Simulation summary

With r2SCAN meta-GGA, we obtain for triclinic Ge4Se3S (P-1, triclinic) a theoretical Eg of 1.0 eV. In experiments on GeS0.25Se0.75 (alloy, Pnma), the band gap is 1.27 eV (nanostructure, diffuse reflectance).

Calculations on monoclinic Ir2Cu3Al3 (C2/m, monoclinic) with r2SCAN meta-GGA yield a mean atomic volume of 13 A^3/atom.

With DFT (PBEsol), we obtain for rutile TiO2 (remark: without LO-TO splitting) a maximum zone-center phonon frequency (no LO-TO splitting) of 795 cm⁻¹. When TiO2 (P42/mnm) is measured, the highest zone-centre phonon is 826 cm⁻¹ (rutile, Raman).

Calculations on Ta2O5 (Pmmn) with DFT (PBE) yield a hole effective mass (harmonic mean over directions) of 2.286 m_e.

Calculations on InBPSb (Pmm2) with DFT (PBEsol) yield a density of 5.456 g/cm³, a mean nearest-neighbour distance of 2.197 Å, a lattice constant a of 3.214 Å, a b-axis length of 3.972 Å, a unit-cell parameter c of 6.637 Å and an average nearest-neighbor distance at the 4-coordinate B site of 2.146 Å.

With DFT (PBE), we obtain for ScVSi2 (Pmma) (at 7.5 GPa) a DOS within ~0.2 eV of EF of 0.883 states/eV per atom.

Calculations on hexagonal Ti6GaSn (P-6m2, hexagonal) with DFT (PBE) (remark: doubtful) yield a DOS within ~0.2 eV of EF of 0.819 states/eV per atom.

With PBE+D3(BJ), we obtain for MoVS3Se (P3m1) (+0.75% uniaxial strain along [1-100]) a DOS within ~0.2 eV of EF of 0.235 states/eV per atom, a DOS spin polarization near EF of -32.88 %, a largest single-site spin moment (m_max) of 0.733 Bohr magnetons, an E(ε) − E(0) of 0.487 meV atom⁻¹ and a tension-positive uniaxial stress of 1.321 GPa.

With WC, we obtain for ZrW2HfSi4 (Pmm2) (at 4 GPa) a mean atomic volume of 16 A^3/atom.

Calculations on SnGeTe2 (R3m) (-1% biaxial strain in the (0001) plane) with PET-MAD-S 1.6 (machine-learned potential) yield a mean atomic volume of 30 A^3/atom.

With PBE+U, we obtain for tetragonal CsRbCo2F8 (P4/nmm, tetragonal) a largest single-site spin moment (m_max) of 3.230 Bohr magnetons.

Calculations on monoclinic Ge4WPbO8 (P2/m, monoclinic) (fixed Ge4WSnO8 cell) with RPBE yield a DOS within ~0.4 eV of EF of 0.239 states/eV per atom.

With DFT (PBEsol), we obtain for rhombohedral CdFeC2O6 (R-3, rhombohedral) a ΔEf of -1.3 eV/atom.

With DFT (PBEsol), we obtain for tetragonal Ti4CrN5 (I4/m, tetragonal) a DOS within ~0.2 eV of EF of 0.449 states/eV per atom, a DOS spin polarization near EF of 5.83 % and a largest single-site spin moment (m_max) of 1.754 Bohr magnetons.

With PET-MAD-S 1.6 (machine-learned potential), we obtain for Zn3CdS3Se (Amm2) a mean atomic volume of 22 A^3/atom.

Calculations on a sheet of MnFeP2O6 with DFT (PBEsol) yield a mean nearest-neighbour distance of 1.682 Å, a height difference Δz between the highest and lowest atoms of 2.678 Å, a lattice constant a of 5.006 Å and an avg. 1NN shell distance (O site) of 1.552 Å.